| crystal | space group | theory | result | lab value |
|---|---|---|---|---|
| Bi2ThO3F4 | P63/mmc | r²SCAN | D_calc 8.99 g/cm^3; signed distance to the hull of all other phases (positive above) 46 meV per atom; cohesive energy 5.12 eV/atom | - |
| NaLiO | Pnma | HSE06 | calculated minimum direct band gap 5.43 eV | - |
| Li3NiFe2O6 | P-1 | r2SCAN+U | E_f -1.78 eV/atom | - |
| Zr₂Si | I4/mcm | the RPA on formation and cohesion (on PBEsol's orbitals) | E_coh (RPA) 6.25 eV/atom | - |
| Er3Ir11B4 | Cmmm | PBE | average volume per atom 14.8 Å³/atom | - |
| CrAl₈ | R-3 | r²SCAN | E_f -0.05 eV/atom | - |
| cubic CsFeO₂ | - | r2SCAN linear response | mean-field Néel temperature T_N from linear-response theory 1784 K | - |
| Cu₂CrO₅ | I4₁/a | r2SCAN+U | calculated minimum direct band gap 0.95 eV | - |
| CsTl₂GaF₆ | F-43m | HSE06 | net magnetic moment μ 0.00 μB/atom | - |
| B₄C₃ | I-43d | r²SCAN | net magnetic moment μ 0.00 μB/atom | - |
| Na₃Mn₂O₅ | P-1 | r2SCAN+U | D_calc 4.02 g/cm^3; signed distance to the hull of all other phases (positive above) 31 meV per atom | - |
| BaTeF₆ | R-3m | r2SCAN+rVV10 | E_f -2.96 eV/atom | - |
| Cs₂PtTe₂ | Immm | r²SCAN | average volume per atom 38.8 Å³/atom | - |
| K2NiF4-type Rb₂MgF₄ | - | an optimally tuned hybrid with spin-orbit coupling | calculated VBM–CBM gap 11.92 eV | - |
| Li3CuS2 | Ibam | HSE06 | calculated minimum direct band gap 3.07 eV | - |
| Sr3Pt3Bi4 | I-43d | r²SCAN | average volume per atom 27.8 Å³/atom | - |
| Li₂SiS₃ | Cc | r²SCAN | average volume per atom 19.5 Å³/atom | - |
| Ti₂OCl | P-3m1 | r2SCAN+rVV10 | E_f -2.01 eV/atom | - |
| LiOH | P4/nmm | rev-vdW-DF2 | average volume per atom 9.0 Å³/atom | volume = 9.08 Å³/atom (diffraction) |
| Sr₂Pd₃Si₅ | Ibam | r²SCAN | D_calc 5.77 g/cm^3; signed distance to the hull of all other phases (positive above) -10 meV per atom; cohesive energy 4.58 eV/atom; Fermi-level density of states 0.33 per eV per atom | - |
| CrRu2Os2 | P63/mmc | r²SCAN | average volume per atom 13.7 Å³/atom | - |
| CaZnO₂ | R-3m | HSE06 | calculated minimum direct band gap 4.74 eV | - |
| Cs₂Fe₂O₃Se | Pma2 | r²SCAN | average volume per atom 22.4 Å³/atom | - |
| cubic K₂LiAlF₆ | Fm-3m | r²SCAN | average volume per atom 11.9 Å³/atom | volume = 12.06 Å³/atom (diffraction) |